* Ga$_{2}$AlPSb$_{2}$ [I$\bar{4}$m2]: rSCAN reciprocal of the direction-averaged inverse hole effective mass 0.154 m_0
* TiMoC [I$\bar{4}$m2]: PET-OMAD-S (machine-learned potential) atomic volume 12.6 Å³/atom
* B3 BeTe, under biaxial strain of +1.2% in the (110) plane: SCAN E$_{strained}$ − E$_{unstrained}$ 2.717 meV per atom, average in-plane stress (tensile positive) 1.605 GPa
* GaAl2P2As [I-4m2]: SCAN calculated min. direct gap 1.993 eV
* HfNbN$_{2}$ [P$\bar{6}$m2]: r²SCAN atomic volume 11.3 Å³/atom
* δ′-NbN [P63/mmc], -1% biaxial strain in the (0001) plane: r²SCAN ab-plane ρ × λ 30.28 10⁻¹⁶ Ω m², product of resistivity and electron mean free path along the c direction 21.53 10⁻¹⁶ Ω m², E$_{strained}$ − E$_{unstrained}$ 5.118 meV per atom, average in-plane stress (tensile positive) -7.903 GPa
* zincblende BeS, at 9 GPa: HSE06@PBE calculated energy gap 3.88 eV [measured: BeS (F-43m) at ambient pressure: band gap = 5.5 eV]
* zincblende ZnS, at 4.5 GPa: PET-OMAD-S (machine-learned potential) atomic volume 18.2 Å³/atom [measured: ZnS (F-43m) at ambient pressure: volume = 19.84 Å³/atom (diffraction)]
* TaN [P6$_{3}$/mmc]: PBEsol e-ph resistivity at room temperature (I ∥ ab) 15.63 μΩ·cm, phonon resistivity ρ$_{ph}$ parallel to c at room temperature 18.57 μΩ·cm, electron-phonon mass enhancement parameter λ 0.368, electron mean free path at room temperature 10.74 nm [measured: TaN (phase not stated): resistivity = 135 μΩ cm (298 K)]
* RuGa [Pm$\bar{3}$m], at the lattice parameters of RuSi: PBEsol (remark: without LO-TO splitting) maximum zone-center phonon frequency (no LO-TO splitting) 269 cm-1
* RbN3 [P4/mmm], +3% biaxial strain in the (100) plane, other dimensions held: PET-MAD-S 1.6 (machine-learned potential) E$_{strained}$ − E$_{unstrained}$ 6.444 meV per atom, average in-plane stress (tensile positive) 1.609 GPa
* rhombohedral LaOF: GW (G₀W₀@PBE) calculated energy gap 6.96 eV